evGW0@PBEsol gives Ga2O3 (space group Pbcn) (+2% uniaxial strain along [001], other dimensions held) a calculated energy band gap of 4.26 eV. Measurements on Ga2O3 (phase not stated) find a band gap of 4.8 eV (native surface oxide on Ga).
HSE06 hybrid DFT gives Mg3La (space group P63/mmc) a calculated energy band gap of 0.00 eV. As measured, Mg3La (Fm-3m) has a band gap of 0 eV (a metal, no gap).
GGA-PBEsol gives In4GeS3 (space group I4/mmm) (under uniaxial strain of +2% in the [100] direction, other dimensions fixed) a calculated energy band gap of 0.00 eV.
HSE06 hybrid DFT predicts that HfZrSnC (space group P-6m2) has a calculated energy band gap of 0.00 eV.
HSE06 hybrid DFT predicts that Pb3Ge2Se2Te3 (space group R3m) has a calculated energy band gap of 1.10 eV.
DFT-LDA predicts that Al2BP3 (space group P3m1) has a calculated energy band gap of 0.79 eV.
HSE06 hybrid DFT predicts that AuIn4AlTe8 (space group P-42m) has a calculated energy band gap of 1.04 eV.
MS-B86bl predicts that MgInCu4 (space group F-43m) has a calculated energy band gap of 0.00 eV.
TASK predicts that AlGaIn2P4 (space group Pm) has a calculated energy band gap of 1.98 eV. In experiments on Al0.25Ga0.25In0.5P (alloy, F-43m), the band gap is 2.25 eV (disordered alloy, at direct-indirect crossover composition).
HSE06 hybrid DFT predicts that ordered Sn0.25Si0.75 (space group R3m) has a calculated energy band gap of 0.69 eV.
HSE06 hybrid DFT gives In2Al2PAs3 (space group P-4m2) a calculated energy band gap of 1.66 eV.
HSE06 hybrid DFT predicts that titanite-type CaGe2O5 (space group C2/c) (-2% biaxial strain in the (001) plane) has a calculated energy band gap of 4.85 eV.
B3LYP gives YSeF (space group P4/nmm) a calculated energy band gap of 2.58 eV.
DFT-LDA gives Al3GaAs2PSb (space group Pm) ((001)-plane biaxial strain: +1%) (remark: doubtful: the gap is so narrow that the bands may be crossed or inverted) a calculated energy band gap of 0.13 eV.
HSE06 hybrid DFT gives Ca3SiO (space group Imma) (-3.6% uniaxial strain along [010]) a calculated energy band gap of 0.29 eV. Experimentally, unstrained Ca3SiO (Imma) has a band gap of 0.87 eV (powder, diffuse reflectance).
HSE12s+SOC predicts that SrCu2Te2 (space group I4/mmm) (+2.4% uniaxial strain along [100], other dimensions held) has a calculated energy band gap of 1.03 eV.
DFT-LDA gives In2PtLi (space group Fm-3m) a calculated energy band gap of 0.00 eV.
TM predicts that In4PBiSb2 (space group Amm2) has a calculated energy band gap of 0.00 eV.
GGA-PBEsol predicts that Ge2STe (space group Cm) has a calculated energy band gap of 0.40 eV.
HSE06 hybrid DFT predicts that ZnSe (space group R3m) (+2% biaxial strain in the (0001) plane) has a calculated energy band gap of 2.16 eV. In the lab, unstrained ZnSe (F-43m) shows a band gap of 2.8 eV (bulk).
r2SCAN+D4 predicts that In2Al3N5 (space group I-4m2) has a calculated energy band gap of 1.54 eV.
HSE06 hybrid DFT gives GeSi2C2Sn (space group I-4m2) a calculated energy band gap of 0.00 eV.
SCAN0 predicts that RbK3Na4S4 (space group I4mm) (+1.8% shear strain between [100] and [001]) has a calculated energy band gap of 4.46 eV.
LC-ωPBE gives SiC (space group Imm2) ((100)-plane biaxial strain: +0.8%) a calculated energy band gap of 6.33 eV. Experiment gives unstrained SiC (2H, P63mc) a band gap of 3.33 eV (indirect, exciton gap).